Calculated properties

Ru₂Mo₂CN (No. 6), neutral Ru vacancy (V_Ru) (next to 1 C and 2 N), 36-atom cell, from the pure elements; AM05 (remark: doubtful: it includes the strain energy of another functional's geometry); formation enthalpy: 1.58 eV
HfP2O6F2 (P-3m1), sheet, 2 layers; LDA; ionization potential: 8.22 eV
alpha-TeO₂ (No. 92); r2SCAN; V/N: 14.9 Å^3/atom [experiment: volume 14.66 Å³/atom (diffraction)]
Ta2W2S7Te (P1), Nb substituting for Ta (4-fold site), 1 in 4; HSE06+D3(BJ); density of states within about 0.4 eV of the Fermi energy: 0.337 states/eV per atom
ruthenium iridium oxide (RuIrO₄) (No. 109), (100) facet, 9.5 Å film; PBEsol; density of states within about 0.2 eV of the Fermi energy: 0.647 states/eV per atom
RhAsS (Pmn21), (010) surface, 9.4 Å film; HSE06 (remark: doubtful: it includes the strain energy of another functional's geometry); γ_surf: 1.98 J/m^2
Sc₄Ir₂Au intermetallic (No. 166), Zn atom occupying an Au lattice site (Zn_Au), 1 in 4; r2SCAN+SOC; substitution energy: 0.96 eV
Hf2TaSi2, (100) film, about 14 Å thick (on the ordered crystal's own axes), with Zr for the outermost Hf; PBEsol; mean nearest-neighbour distance: 2.565 Å; z_max − z_min of the atomic positions: 12.34 Å; nearest-neighbor distance between a substituted site and the rest of the film: 2.679 Å
manganese chromium tungsten oxide (MnCr₂WO₈) (No. 65); PBEsol (remark: not the ground state); lowest zone-center optical phonon frequency (negative if imaginary): 125.2 1/cm
Hf4AuGeN2 (P-6m2), neutral Au vacancy, 32-atom cell; r2SCAN; density of states within about 0.4 eV of the Fermi energy: 0.399 states/eV per atom
FeNi5 (P4/mmm); PBEsol+DMFT; largest persistent d-electron local moment in the paramagnet: 2.324 Bohr magnetons; maximum equal-time d-shell moment: 2.664 Bohr magnetons
Hf₂CN (No. 141), S atom occupying a N lattice site (S_N), 1 in 8; HSE06 (remark: doubtful: it includes the strain energy of another functional's geometry); substitution energy: 2.22 eV
Y₄AgZn intermetallic (No. 123), (110) facet, 10.0 Å film; PET-OMAD-S (machine-learned potential); γ_surf: 0.93 J/m^2
ZrHf₃S₂Se₆, two-dimensional structure; HSEsol; ionization potential: 6.36 eV
Ag2BiO3 (Pnn2), Au substituting for Ag (3-fold site), 1 in 8; HSE06; computed energy gap between occupied and unoccupied states: 2.082 eV
NiCu₆Zn intermetallic (No. 123); PBEsol+DMFT; largest persistent d-electron local moment in the paramagnet: 0.111 Bohr magnetons; maximum equal-time d-shell moment: 0.965 Bohr magnetons; mass enhancement m*/m: 1.250
Pt₅Pd₃Si₂Ge₆ (No. 6), neutral Pt vacancy (V_Pt) (next to 4 Ge, 2 Pd, 2 Pt and 2 Si), 32-atom cell; HSE06; density of states within about 0.4 eV of the Fermi energy: 0.222 states/eV per atom
PtSnS₃Te (No. 8), As atom occupying a Te lattice site (As_Te) (site 1 of 2), 1 in 4; r2SCAN+D3(BJ); density of states within about 0.4 eV of the Fermi energy: 0.180 states/eV per atom
lanthanum rhodium boride (La₂Rh₅B₄) (No. 69); HISS+SOC; computed energy gap: 0.00 eV
barium silver bismuth arsenide (Ba₂Ag₄BiAs₃) (No. 115), neutral Kr interstitial defect (Krᵢ), 30-atom cell; HSE06; density of states within about 0.4 eV of the Fermi energy: 0.204 states/eV per atom
hafnium molybdenum germanide (HfMo₁₁Ge₄) (No. 5), middle pair; HSE12 (remark: doubtful: it includes the strain energy of another functional's geometry); pair interaction energy (negative = attractive): 0.179 eV
ZrAgZn₂ intermetallic (No. 225), (110) facet, 6.8 Å film; HSE06; computed energy gap: 0.00 eV
ThCs₂Br₅I (No. 107), neutral H interstitial defect (Hᵢ), 36-atom cell; r2SCAN; total spin magnetic moment of the cell: 1 Bohr magnetons; maximum local spin moment: 0.824 Bohr magnetons
Mn5Ge (Cmmm); r2SCAN (remark: doubtful); magnetic moment per atom: 0.56 μB/atom
Sc2Rh4Pt2B (I4/mmm), (101) surface, 9.2 Å film; HSE06 (remark: doubtful: it includes the strain energy of another functional's geometry); γ_surf: 2.19 J/m^2
LaRhPdGa₂ intermetallic (No. 119), Ag atom occupying a Pd lattice site (Ag_Pd), 1 in 5; optB88-vdW; substitution energy: 1.44 eV
CdPSe₂S (No. 12), two-dimensional structure, 1 layer; TM (remark: doubtful: it includes the strain energy of another functional's geometry); formation energy from the elements: -0.35 eV per atom
cesium lead chloride (CsPb₂Cl₅) (No. 71), (100) facet, 8.7 Å film; HLE16; computed minimum direct band gap: 4.544 eV
Mg₅ZnGa₄ intermetallic (No. 123), (110) facet, 7.0 Å film; LDA (remark: doubtful: it includes the strain energy of another functional's geometry); γ_surf: 0.87 J/m^2
CrGe2F6 (P-1); BEEF-vdW (remark: doubtful); conduction-band effective mass: 2.74 m_e
In2Si2O7 (Fd-3m), Se substituting for In, 1 in 8; r2SCAN (remark: doubtful: the cell isn't fully relaxed); substitution energy: 5.66 eV
Co2Al5 (R-3m), (11-20) surface, 5.5 Å film; PBEsol; mean nearest-neighbour distance: 2.488 Å; slab thickness d between the centres of the outermost atoms: 4.407 Å; shortest interatomic distance: 2.327 Å